DFT results

## InGaMgO4 (space group #160), In_{Ga}[0] center, 28-atom host supercell
PBE+D3 results
calculated widest DOS gap near the Fermi level EF: 1.868 eV
calculated ε(lowest unoccupied) − ε(highest occupied): 1.868 eV

## GaAlO3 (space group R3c)
PBE+D3 results
calculated widest DOS gap near the Fermi level EF: 3.972 eV
calculated ε(lowest unoccupied) − ε(highest occupied): 3.972 eV
experiment: GaAlO3 (alloy, R-3c): band gap 6.45 eV (film, XPS energy-loss onset)

## α-CdIn2Se4, F_{i}[0] center, 28-atom host supercell
PBEsol results
calculated widest DOS gap near the Fermi level EF: 0.910 eV
calculated ε(lowest unoccupied) − ε(highest occupied): 0.000 eV
experiment: undoped CdIn2Se4 (P-42m): band gap 1.55 eV (photocurrent spectral response in a photoelectrochemical cell)

## K3ClI2 (space group P-3m1)
HSE06 results
calculated widest DOS gap near the Fermi level EF: 4.884 eV
calculated ε(lowest unoccupied) − ε(highest occupied): 4.884 eV